Calculated properties

HSE06 run on calcium orthostannate (Ca2SnO4) (space group P4_122) finished: volume per atom = 14.5 Å³/atom [lab value: Ca2SnO4 (Pbam): volume 13.02 Å³/atom (diffraction)]
r²SCAN+rVV10 run on SnGe7 (space group P-43m), (110)-oriented surface finished: specific surface energy = 1.18 J/m²
r2SCAN run on Mg2InF (space group P63/mmc), no spin finished: mass per unit volume = 4.19 g/cm^3, cohesive energy Ec = 2.77 eV per atom, density of states at the Fermi level = 0.168 per eV per atom
r2SCAN run on PbNb15N20 (space group Cm) finished: total magnetic moment per atom = 0.00 μB per atom
DD-r²SCANH with spin-orbit coupling run on In27P26N (space group F-43m) finished: calculated Eg = 0.96 eV
r2SCAN run on La17CrSn6O36 (space group P1) finished: bulk elastic modulus = 77 GPa
r2SCAN run on Ti4Mo2Si5 (space group Ibam) finished: volume per atom = 14.5 Å³/atom
PBEsol run on W5Si3-type Cr5Si3, (110)-oriented surface, NSP calculation finished: specific surface energy = 2.61 J/m²